DFT results

## CdHgZnSe3 in P3m1
HSE06 results
theoretical band gap: 0.6 eV

## PdCu2Te6 in P-31m
WC+SOC results
theoretical band gap: 0.0 eV

## Ag4SiGeS6 in P1, -2% uniaxial strain along [100]
HSE06 results
theoretical band gap: 2.1 eV

## Hf3ZrN4O2 in Amm2
HSE06 results
theoretical band gap: 2.9 eV

## Li2CuSbS4 in Pc, +2% biaxial strain in the (001) plane
PBEsol results
theoretical band gap: 0.8 eV

## Rb2Ag2SnSe4 in C222
PBE0 results
theoretical band gap: 2.4 eV

## Sc2Si4O11 in P-1, at 1.5 GPa
GW (G₀W₀@HSE06) results
theoretical band gap: 7.7 eV

## SmCuO3 in Pm-3m
TASK results
theoretical band gap: 0.0 eV

## C6H14O5 in C2, at 4.5 GPa
LDA results
theoretical band gap: 5.8 eV

## CaGa2 in R-3m
SCAN results
theoretical band gap: 0.0 eV

## In4Ga2Se5S in P3m1, -2.4% uniaxial strain along [1-100]
HSE06+D3 results
theoretical band gap: 1.5 eV

## CdSnP2 chalcopyrite, -1.5% biaxial strain in the (001) plane
PBEsol results
theoretical band gap: 0.4 eV
measured: unstrained CdSnP2 (chalcopyrite, I-42d): band gap 1.15 eV

## Mg4HgS2Te3 in Cm
HSE06 results
theoretical band gap: 2.1 eV

## InS in Pnnm, +1.5% uniaxial strain along [001]
PBEsol results
remark: doubtful: it relaxed to a cell whose proportions differ from the given one's by over 8%
theoretical band gap: 0.8 eV
measured: unstrained InS (orthorhombic, Pnnm): band gap 2.11 eV (single crystal, 10 K, optical absorption)

## Pb2CdBeS4 in P3m1
PBEsol results
theoretical band gap: 0.6 eV

## C14H14N4O6 in P-1, +1.2% uniaxial strain along [010]
rVV10 results
theoretical band gap: 1.8 eV

## ZnCN2 in P63/mmc
DD-PBE0 results
theoretical band gap: 3.4 eV
measured: ZnCN2 (I-42d): band gap 4.32 eV (indirect gap)

## CaRh3Ge2 in P6/mmm
optB88-vdW results
theoretical band gap: 0.0 eV

## Ga7N2P5 in I-4m2
LDA results
theoretical band gap: 0.4 eV

## La3Ni2S6 in I4/mmm, +2.4% biaxial strain in the (001) plane, other dimensions held
HSE06 results
theoretical band gap: 0.0 eV

## YCo2Ge2 in I4/mmm
PBEsol+U+SOC results
theoretical band gap: 0.0 eV

## CaZn5Se6 in C2/m
PBEsol results
theoretical band gap: 0.4 eV

## FeRh4CuGa2 in P4/mmm
LDA results
theoretical band gap: 0.0 eV

## C10H8Br2Fe in P21, at 2 GPa
HSE12s results
theoretical band gap: 5.5 eV